{"formula": "C15b ZrNi₅", "xc": "rev-vdW-DF2", "enthalpy of formation [eV/atom]": -0.35, "experiment": "formation enthalpy = -209.9 kJ/mol (powder, calorimetry)"}
{"formula": "rhodochrosite (MnCO3)", "sg": "R-3c", "xc": "RPBE", "enthalpy of formation [eV/atom]": -1.34, "experiment": "formation enthalpy = -211.1 kcal/mol (298 K, precipitated)"}